Experiment gives K2Hg3Sn2S8 (Aea2) a volume of 27.20 Å³/atom (293 K, diffraction). We ran r²SCAN0 on alpha-K2Hg3Sn2S8 and found that its average volume per atom is 28.1 Å³/atom.